DFT results

compound, symmetry, method, remark, volume [A^3/atom], measured
β-zinc molybdenum oxide, -, DFT-PBEsol, -, 10.8, ZnMoO4 (P-1): volume = 14.27 Å³/atom (diffraction)
Cs2HgClBr3, Immm, DFT-HSE06, -, 39.7, -
SnSr₅S₆, C2/m, PET-MAD-S 1.6 (machine-learned potential), -, 27.2, -
Sn₂NbBa₃O₉, P3̄m1, DFT-r2SCAN, -, 14.6, -
Hf₃Te, I4̄, DFT-PBEsol, -, 21.4, -
AlGaAsSb, Pmc2₁, PET-OMAD-S (machine-learned potential), -, 25.7, -
AlB₂P₂Sb, P3m1, DFT-r2SCAN, -, 16.8, -
SnZnPb₂Se₂Te₂, P1̄, MACE-MPA-0 (machine-learned potential), -, 29.5, -
YGa3N4, Pmm2, DFT-PBEsol, -, 12.8, -
Pd₂GdSiGe, Cmcm, DFT-r2SCAN, -, 17.8, -
Al₂FeSc, P4/mmm, DFT-PBEsol, doubtful: it relaxed to a cell whose proportions differ from the given one's by over 8%, 14.9, -
Pt₄MoNb, Pmmm, r2SCAN-L, -, 15.7, -